Computed values

| formula | space group | system | functional | remark | result | measured |
|---|---|---|---|---|---|---|
| Ba4Se3Cl2 | R-3m, no. 166 | - | G0W0 with the Bethe-Salpeter equation (from r²SCAN) | estimated for the indirect exciton, with the direct one at 3.88 eV | calculated optical bandgap at the G0W0/BSE level 3.65 eV | - |
| AuVS2 | P63/mmc, no. 194 | no spin | DFT-r2SCAN | - | compression modulus 115 GPa | - |
| GaMoO3 | R-3, no. 148 | - | DFT-HSE06 | - | E_form -1.79 eV per atom | - |
| CoSeS | Pmn21, no. 31 | - | DFT-r2SCAN | - | highest magnetic moment on any atom 1.09 μ_B; volume magnetization μ0M 0.24 T; Fermi-level spin polarization magnitude 100 %; FM stabilisation energy against the most favourable competing order 53 meV per magnetic atom | - |
| CsAu2As | Pnma, no. 62 | - | DFT-HSE06 | - | calculated band-gap energy 0.00 eV | - |
| PbSn2Br6 | R-3 | - | r²SCAN+rVV10 | - | net spin moment 0.00 μ_B/atom | - |
| rock-salt magnesium monosulfide | Fm-3m, no. 225 | - | DFT-HSE06 | - | E_form -1.59 eV per atom | formation enthalpy = -346 kJ/mol (298.15 K) |
| AgAu3Se2 | R-3m | - | DFT-HSE06 | - | calculated smallest direct gap 3.62 eV; density 4.05 g cm⁻³ | - |
| Fe5Nb2O12 | P1, no. 1 | - | r²SCAN+U | - | V/N 11.2 Å³ per atom | - |
| TlSnF3 | Cm | - | DFT-PBEsol | - | calculated smallest direct gap 3.11 eV | - |
| UB | Cmcm | - | DFT-r2SCAN | - | calculated band-gap energy 0.00 eV | - |
| Lu2CdSnO6 | R3 | - | DFT-r2SCAN | - | ε∞ (r2SCAN) 4.13 | - |
| HgAsP | R3 | - | DFT-HSE06 | - | calculated smallest direct gap 1.52 eV; calculated energy gap including spin-orbit interaction 1.09 eV | - |
| antimony selenide bromide (SbSeBr) | Pnma, no. 62 | - | r²SCAN+rVV10 | - | G-modulus 10 GPa; Young's modulus (Y) 26 GPa | - |
| vanadium(II) oxide (VO) | Pmmn, no. 59 | double counting: following, kelvin: 600 | PBEsol+DMFT at 600 K, paramagnetic | - | DMFT gap in the paramagnetic phase 2.3 eV; DMFT long-time local moment along one axis in the paramagnetic state, maximum over sites 2.9 μ_B; max. local √⟨m_z²⟩ (DMFT) 2.94 μ_B | - |
| cadmium germanium nitride (CdGeN2) | I-42d, no. 122 | - | DFT-r2SCAN | - | first-step gravimetric O2 capacity 15.0 % | - |
| Mg2Ti2NbN5 | I41/a, no. 88 | - | a learned potential, quasi-harmonic to first order, on a structure that the potential relaxed and DFT didn't | - | mean linear thermal expansivity at 300 K calculated with a machine-learned force field (MLFF) 8.6 ×10⁻⁶ K⁻¹; average coefficient of linear thermal expansion between 300 and 1000 K from a machine-learned interatomic potential 10.3 ×10⁻⁶ K⁻¹; thermodynamic Grüneisen parameter at 300 K computed with a machine-learned interatomic potential 2.00; αV KT (300 K, ML potential) 6.12 MPa/K; αa(300 K) from a machine-learned interatomic potential 8.1 ×10⁻⁶ K⁻¹; αb (300 K, MLIP) 8.1 ×10⁻⁶ K⁻¹ | - |
| MnCr4GeSe8 | F-43m, no. 216 | - | DFT-r2SCAN | - | highest magnetic moment on any atom 4.27 μ_B; volume magnetization μ0M 0.64 T; FM stabilisation energy against the most favourable competing order 21.1 meV per magnetic atom | - |
| cesium sodium gadolinium chloride (Cs2NaGdCl6) | Fm-3m, no. 225 | - | DFT-PBE | - | calculated smallest direct gap 2.92 eV | - |
| CaTcO3 | Pnma, no. 62 | - | r²SCAN with spin-orbit coupling | - | magnetic canting angle θ 1.39 °; weak FM moment per magnetic site 0.062 μ_B | - |
| Sr2Mn2BiAs3 | Pm, no. 6 | - | DFT-r2SCAN | - | highest magnetic moment on any atom 3.98 μ_B; volume magnetization μ0M 0.00 T; FM stabilisation energy against the most favourable competing order -407 meV per magnetic atom | - |
| GdAlSi | I41md, no. 109 | - | DFT-PBE | - | E_form -0.63 eV per atom | - |
| YNiIr2Si2 | Imma | - | DFT-r2SCAN | - | E_form -0.97 eV per atom | - |
| CuFeO2 | I-4m2 | - | DFT-r2SCAN | - | net spin moment 0.00 μ_B/atom | CuFeO2 (delafossite, rhombohedral, R-3m): saturation moment per atom = 1.25 μB (powder, in a saturating field, 8 K, pulsed-field magnetization) |